First-principles data

1. alpha-Fe, -1.6% uniaxial strain along [111]: TPSS calculated band gap 0.00 eV [experimental value: unstrained Fe (Im-3m): band gap 0 eV (a metal, no gap)]
2. ZrRuSi4C6 (Pmm2): PBEsol N(E) within ~0.4 eV of EF 0.248 states/eV per atom
3. orthorhombic Ti₃Sn, at 4 GPa: OFR2 N(E) within ~0.2 eV of EF 0.910 states/eV per atom
4. trigonal YScAu₂Si₂ (P3m1): r2SCAN atomic volume 19.0 Å3/atom
5. tetragonal CdPbTe₂ (P4/mmm): SG4 N(E) within ~0.2 eV of EF 0.247 states/eV per atom, average vF 5.159 10⁵ m/s, GH 22.57 GPa, modulus of elasticity (Hill average) 58.83 GPa, single-crystal elastic constant C11 80.95 GPa, single-crystal elastic constant C12 52.84 GPa
6. rhombohedral Nb₆Fe₇ (R3̄m): MEAM (force field) atomic volume 14.4 Å3/atom
7. rhombohedral BaSrTl₂I₆ (R3): PBEsol hole conductivity effective mass (directional harmonic mean) 0.890 m₀, GH 2.85 GPa, modulus of elasticity (Hill average) 8.04 GPa, single-crystal elastic constant C11 20.86 GPa, single-crystal elastic constant C12 15.99 GPa
8. trigonal La₉Rh₂Sn₃ (P3̄m1): PBEsol atomic volume 30.8 Å3/atom
9. orthorhombic TaWCo₆ (Pmm2): MS-PBEl magnetic moment 0.37 Bohr magnetons per atom
10. orthorhombic Mn₃Ir₁₃ (Amm2): PET-OMat-S (machine-learned potential) (remark: not the ground state) B0 231 GPa
11. tetragonal Cs₂InH₅ (P4/mmm): HSE06 atomic volume 22.3 Å3/atom
12. orthorhombic Pb₄Sn₃S₇ (Imm2), -3% uniaxial strain along [100]: HSE12 calculated band gap 0.00 eV
13. tetragonal Sr₂NiO₂Br₂ (I4/mmm), spins ferromagnetic: rev-vdW-DF2 ΔEf -2.19 eV per atom
14. hexagonal GeSSe (P6₃mc): r2SCAN+rVV10 atomic volume 21.4 Å3/atom
15. tetragonal Fe₃Co₄Ga (P4/mmm): PET-OMat-S (machine-learned potential) B0 183 GPa
16. tetragonal CuH₄WNTe₄ (I4̄): TPSSh calculated lowest direct bandgap 1.449 eV